Simulation summary

Pt7Ni2 (P-31m), +1.6% biaxial strain in the (11-20) plane by hybrid DFT (HSE06) -> volume 14.9 Å³ per atom
FePd2Cu (P4/mmm), +0.75% uniaxial strain along [001] by rev-vdW-DF2 -> net magnetic moment 0.86 μB per atom
Al5Rh4Nb (P4/mmm, #123), on the lattice of NbNi4Al5 by hybrid DFT (HSE06) -> calculated band gap 0.00 eV
Cu2SiO3 (Cmc21), +0.8% biaxial strain in the (100) plane by CAM-B3LYP -> calculated smallest direct gap 5.982 eV
Bi4SeTe5 (C2/m) by HISS -> calculated band gap 0.28 eV
wurtzite ZnO (P63mc), +1% uniaxial strain along [1-100], other dimensions held by DFT (PBEsol) -> energy relative to the unstrained cell 0.739 meV/atom, uniaxial stress, positive in tension 2.007 GPa
SnMnNa2S4 (I-4, #82) by DFT (r2SCAN) -> formation energy -1.05 eV per atom
CaPb4Te5 (I4/mmm, #139) by PET-OMat-S (machine-learned potential) -> shear modulus (Hill average) 19.19 GPa, Young's modulus (Hill average) 49.25 GPa, elastic constant C11 61.72 GPa, elastic constant C12 39.28 GPa, elastic constant C13 11.54 GPa, elastic constant C33 92.74 GPa
AuTi2 (I4/mmm, #139) by rMS-RPBEl -> calculated band gap 0.00 eV
α-germanium(II) telluride (R3m, #160), +0.75% shear strain between [0001] and [1-100] by PET-OMAD-S (machine-learned potential) (remark: without LO-TO splitting) -> highest zone-center phonon frequency 108 cm⁻¹ [measured: unstrained GeTe (rhombohedral ferroelectric, R3m): highest zone-centre phonon 127 cm⁻¹ (Raman scattering)]
nickel tungsten oxide (P2/c, #13), +1.5% biaxial strain in the (010) plane by DFT (r2SCAN) (remark: not the ground state) -> lowest optical phonon at the zone centre (negative if imaginary) 91.79 cm⁻¹
HgZn3Se4 (Amm2, #38) by r²SCAN+D3(BJ) (remark: doubtful: it includes the strain energy of another functional's geometry) -> energy of mixing from HgSe and ZnSe in the P42/mnm structure 21.40 meV/atom
CoNiO2 (R-3m, #166), +2.4% biaxial strain in the (0001) plane by MACE-MPA-0 (machine-learned potential) -> lowest optical phonon at the zone centre (negative if imaginary) 132.6 cm⁻¹
ilmenite-type calcium metastannate, -1% biaxial strain in the (0001) plane by DFT (PBEsol) -> static dielectric constant 10.7 [measured: unstrained CaSnO3 (perovskite, Pnma): static permittivity 14 (ceramic, 293 K, at 1 MHz)]
YCaSeS (R3m, #160), +1.2% shear strain between [0001] and [1-100] by MACE-MPA-0 (machine-learned potential) -> energy relative to the unstrained cell 0.603 meV/atom, shear stress 0.689 GPa
δ-hafnium(III) nitride, +1% biaxial strain in the (111) plane by r²SCAN+D3(BJ)-ATM+SOC -> resistivity times mean free path, ρλ (in the basal plane) 6.873 10⁻¹⁶ Ω m², resistivity times mean free path, ρλ (along c) 6.951 10⁻¹⁶ Ω m², energy relative to the unstrained cell 3.472 meV/atom, mean in-plane stress, positive in tension 4.760 GPa
GeSiC2 (R3m) by PET-OMat-S (machine-learned potential) -> volume 11.8 Å³ per atom
Zn2MgSr (R3m, #160) by SevenNet-l3i5 (machine-learned potential) (remark: without LO-TO splitting) -> highest zone-center phonon frequency 203 cm⁻¹
Al4S4TeSe (Imm2, #44) by r²SCAN+D3(BJ) -> mean electronic relative permittivity 4.674, long-wavelength refractive index (mean over directions) 2.162
Ni6Au3ZnCu2 (C2/m) by DFT (PBEsol) -> volume 12.4 Å³ per atom
copper(I) chromite (Cmcm, #63), at 3 GPa by DD-r²SCANH -> calculated band gap 2.87 eV [measured: CuCrO2 (R-3m) at ambient pressure: band gap 3.2 eV]
Al2InBN4 (P-42m, #111), +3% biaxial strain in the (001) plane by hybrid DFT (HSE06) -> calculated band gap 2.97 eV
ZnCu2SiS2Te2 (C2, #5), -1.5% biaxial strain in the (001) plane by hybrid DFT (HSE06) -> calculated smallest direct gap 1.792 eV, energy relative to the unstrained cell 3.190 meV/atom, mean in-plane stress, positive in tension -1.551 GPa
Al5PtZn (P4/mmm, #123) by DFT (r2SCAN) -> density of states within about 0.2 eV of the Fermi level 0.358 states/eV per atom
Ta4C3Si (Pmm2, #25) by optB88-vdW -> density of states within about 0.2 eV of the Fermi level 0.318 states/eV per atom
Al3GaP3Sb (Amm2, #38) by AM05 -> volume 22.4 Å³ per atom
Lu3CuO6 (P-1), +2% uniaxial strain along [100] by DD-r²SCANH+SOC -> calculated smallest direct gap 2.770 eV
Ti3Nb3Ge2Si (P-62m, #189) by DFT (PBEsol) -> formation energy -0.67 eV per atom
Sr2CaSbBr3 (P4/mmm) by DFT (PBEsol) -> elastic constant C33 82.67 GPa, elastic constant C44 12.11 GPa, Poisson's ratio (Hill average) 0.245, longitudinal speed of sound in a polycrystal 3.724 km/s, transverse speed of sound in a polycrystal 2.163 km/s, elastic Debye temperature 218.6 K
ZrNbMo4 (P-3m1) by rev-vdW-DF2 -> density of states within about 0.2 eV of the Fermi level 0.649 states/eV per atom
Zr3Te2 (I4/mmm, #139) by rVV10 -> formation energy -0.67 eV per atom
LuBa2O3Br (P4/nmm, #129) by DFT (r2SCAN) -> static dielectric constant 23.6